Computed values

r²SCAN+rVV10 gives a 2D slab of ZrS2 (bilayer, one layer rotated by 180°, S directly above S) a calculated band gap of 1.25 eV.
As measured, TiO2 (I41/amd) has a band gap of 3.15 eV (anatase). HSE06 gives anatase TiO2 a calculated band gap of 3.57 eV.
r2SCAN predicts that ordered HfSSe0.5Te0.5 in Cm has a calculated band gap of 0.00 eV.
PBEsol predicts that La2Bi in I4/mmm has a calculated band gap of 0.00 eV.
PBEsol predicts that K2TlInO2Se2 in Pmm2 (1 + 1 superlattice) has a calculated band gap of 0.00 eV.
PBE gives Cd2SeSO8 in Amm2 (1 + 1 superlattice) a calculated band gap of 2.08 eV.
In experiments on PbS0.5Se0.5 (alloy, Fm-3m), the band gap is 0.33 eV (300 K). HSE06 predicts that Pb2SSe in P3m1 has a calculated band gap of 0.25 eV.
r²SCAN+SOC gives Au2Cu2In3Sn in Pmm2 a calculated band gap of 0.00 eV.
PBE gives ordered Sn0.5Ge0.25Si0.25O2 in Pm a calculated band gap of 1.60 eV.
r²SCAN0 gives In6P5As in Cm a calculated band gap of 2.28 eV.
Experimentally, NbO2 (I41/a) has a band gap of 0.88 eV. PBE gives rutile NbO2 in P42/mnm a calculated band gap of 0.00 eV.
HSE06 gives CsNaS in P4/nmm a calculated band gap of 3.40 eV.
HSEsol predicts that a 2D slab of MoTe2 (double layer, interlayer rotation 180°, Te at the Mo top site) has a calculated band gap of 1.41 eV.
Experiment gives Au0.5Pt0.5 (alloy) a band gap of 0 eV (metallic, no gap). PBEsol gives PtAu in P-6m2 a calculated band gap of 0.00 eV.
HSEsol predicts that ordered Mg0.25Cd0.25Zn0.5Te in P3m1 (SL with (m, n) = (1, 1)) has a calculated band gap of 1.75 eV.
In the lab, Hf (P63/mmc) shows a band gap of 0 eV (hcp, a metal, no gap). r²SCAN+SOC gives hcp Hf in P63/mmc a calculated band gap of 0.00 eV.
HSE06@PBE gives a 2D slab of PtO2 (bilayer, 0° twist, O atop O) a calculated band gap of 3.05 eV.
PBEsol gives ordered LaBr1.5Cl1.5 in P-6 (SL with (m, n) = (1, 1)) a calculated band gap of 3.56 eV.
LDA gives WTeO6 in R-3 (1 + 1 superlattice) a calculated band gap of 1.84 eV.
PBE gives ordered Sn0.5Si0.5 in R-3m a calculated band gap of 0.00 eV.
HSE06@PBE predicts that tetragonal KNbO3 has a calculated band gap of 3.46 eV.
GW (G0W0 from PBE) gives ordered SrZr0.5Ti0.5O3 in P4/mmm (SL with (m, n) = (1, 1)) a calculated band gap of 3.51 eV.
WC predicts that NiPdGeSi in Pm (SL with (m, n) = (1, 1)) has a calculated band gap of 0.00 eV.
LDA gives ordered Al0.5In0.5P0.5As0.5 in R3m a calculated band gap of 1.01 eV.
PBE+D3(BJ) predicts that a sheet of TiSe2 (two layers, parallel, Se over Se) has a calculated band gap of 0.00 eV.
r²SCAN0 predicts that GaAlSe3 in Cc has a calculated band gap of 3.18 eV.
LDA predicts that a 2D slab of ordered In0.5Ga0.5S0.5Se0.5 (double layer, interlayer rotation 180°, Se at the Ga top site) has a calculated band gap of 0.94 eV.
r2SCAN predicts that ordered CdS0.75Se0.25 in Amm2 has a calculated band gap of 1.23 eV.
In the lab, MgO (Fm-3m) shows a band gap of 7.6 eV. HSE06@PBE predicts that wurtzite MgO in P63mc has a calculated band gap of 4.99 eV.
PBE0@PBE gives NaAgCl2 in P4/mmm (SL with (m, n) = (1, 1)) a calculated band gap of 3.60 eV.
HSE06@PBE predicts that a 2D slab of ordered In0.5Ga0.5Se0.5Te0.5 (double layer, interlayer rotation 180°, Se at the In top site) has a calculated band gap of 0.78 eV.
HSE06 predicts that Al2AsPS4Se4 in P-4 (SL with (m, n) = (2, 2)) has a calculated band gap of 2.22 eV.